First-principles data

Within PET-OMat-S (machine-learned potential), Nb3W (P4/mmm) is found to have a lowest optical phonon at the zone centre (negative if imaginary) of 133.8 cm⁻¹.

wurtzite InAs (P63mc) was studied in DFT (LDA), where its volume equals 27.6 Å³ per atom. Experimentally, InAs (F-43m) has a volume of 27.79 Å³/atom (diffraction).

Pt3Au (Cmmm) was studied in PET-OMAD-S (machine-learned potential), where its formation energy equals 0.04 eV per atom.

cubic PbZrO3 (Pm-3m) was studied in vdW-DF-C09, where its electron effective mass equals 0.27 electron masses.